Calculated properties

## TiWSi₃C₅ [#156]
DFT-HSE06 results
remark: doubtful: the cell's symmetry or starting geometry may have kept it from a lower structure; without LO-TO splitting
top optical phonon: 839 cm-1

## SnSiO₄ [#173]
DFT-PBEsol results
volume: 19 Å³/atom

## reidite (ZrSiO₄) [#88], at 10 GPa
DFT-PBEsol results
static permittivity: 15
measured: ZrSiO4 (phase not stated) at ambient pressure: static permittivity = 12.6 (at 1 MHz)

## PbSnZn2Te4 [C2/m]
DFT-HSE06 results
calculated band gap: 0.0 eV

## SrTe [#194], at 1.5 GPa
DFT-HSE06 results
lowest optical phonon at the zone centre (negative if imaginary): 84.09 cm⁻¹

## MoSi [P4/nmm]
rSCAN results
density of states within about 0.2 eV of the Fermi level: 0.337 states/eV per atom
mean Fermi velocity: 4.449 10⁵ m/s

## Cd₂MgGe₃As₆ [#5]
r2SCAN+SOC results
energy of formation: -0.2 eV/atom

## Ag3TiAl4 [P4/mmm]
DFT-PBEsol results
remark: without LO-TO splitting
top optical phonon: 297 cm-1

## ZrSnNa₂Te₄ [#10]
DFT (LDA) results
remark: without LO-TO splitting
top optical phonon: 195 cm-1

## MgCdS₂ [#31], -1.2% uniaxial strain parallel to [001]
optB88-vdW results
calculated band gap: 1.9 eV

## SnSrRb₂Te₄ [#121]
rev-vdW-DF2 results
lowest optical phonon at the zone centre (negative if imaginary): 40.93 cm⁻¹

## Hg₃MgS₂Te₂ [#6]
PET-OMAD-S (machine-learned potential) results
energy of formation: -0.3 eV/atom

## Ca₃GeF₂ [#63]
optB86b-vdW results
mean electron mass: 0.17 m_e

## Sc3As2S [Immm]
DFT-PBEsol results
lowest optical phonon at the zone centre (negative if imaginary): 111.0 cm⁻¹

## NaH₃N₃C₃O₃Cl [#160]
DFT-PBEsol results
lowest optical phonon at the zone centre (negative if imaginary): 54.55 cm⁻¹
mean electronic relative permittivity: 2.347
long-wavelength refractive index (mean over directions): 1.532
birefringence (extraordinary less ordinary index): -0.251

## pyrite-type GeO₂
WC results
highest zone-centre vibration of the computed cell: 676.8 cm⁻¹

## ZnSr₄S₅ [#139]
DFT-HSE06 results
elastic constant C13: 25.20 GPa
elastic constant C33: 115.4 GPa
elastic constant C44: 27.00 GPa
Poisson's ratio (Hill average): 0.240
longitudinal speed of sound in a polycrystal: 5.072 km/s
transverse speed of sound in a polycrystal: 2.966 km/s

## Cd₂MgS₃ [#36]
DFT-HSE06 results
calculated band gap: 3.0 eV

## ThCs₂Br₃Cl₂I [#42]
DFT-r2SCAN results
mean electronic relative permittivity: 2.905
long-wavelength refractive index (mean over directions): 1.704

## Al₄PtIr [#12]
DFT-r2SCAN results
energy of formation: -0.8 eV/atom

## Al₂Ni₄TiSc [#123]
DFT-PBEsol results
calculated band gap: 0.0 eV

## AuCs₂As [#63], at 4 GPa
rSCAN results
volume: 32 Å³/atom

## CuSiSO₂ [#26], at 2 GPa
rMS-RPBEl results
remark: doubtful: the k-mesh, or the interpolation on it, may be too coarse
largest spin moment on one atom: 0.260 μB

## B1 AlN
DFT (LDA) results
volume: 8 Å³/atom
measured: AlN (P63mc): volume = 10.43 Å³/atom (diffraction)